N2Se3O [Cc, no. 9] was studied in rVV10, where its VRH shear modulus G equals 7.32 GPa, its E_VRH equals 19.22 GPa and its ν (Hill average) equals 0.314.

Within PET-OMAD-S+D3(BJ) (machine-learned potential), W2Se3Te [P-6m2, no. 187] is found to have a VRH shear modulus G of 49.13 GPa, an E_VRH of 120.1 GPa, a C11 of 196.6 GPa, a C12 of 49.05 GPa, a C13 of 25.26 GPa and a C33 of 98.65 GPa.

hafnon (HfSiO4) was studied in PBEsol+SOC (remark: without LO-TO splitting), where its top zone-centre optical mode equals 1007 cm^-1. As measured, it has a highest zone-centre phonon of 1018 cm⁻¹ (Raman spectroscopy).

Within DFT (PBEsol), Pb5SnSi2 [I-4, no. 82] is found to have a cell volume per atom of 34.2 Å3/atom.

Within GFN1-xTB (tight binding), WZr2S2Se4 [P3m1, no. 156] (remark: doubtful: it relaxed to a cell whose proportions differ from the given one's by over 8%) is found to have a density of electronic states g(E) within roughly 0.2 eV on either side of the Fermi level of 0.405 states/eV per atom.

Within WC, PdBa2H4 [I4/mmm, no. 139] is found to have a lowest q = 0 optical phonon frequency ν_opt (minus sign if imaginary) of 71.43 cm^-1.

KSeO2Br [P2_1/m, no. 11] was studied in MGGAC (remark: doubtful), where its average electron effective mass equals 0.54 m_e.

Ba4SiGeS4Se4 [Pm, no. 6] was studied in HSE06 hybrid DFT, where its calculated VBM–CBM gap equals 3.17 eV.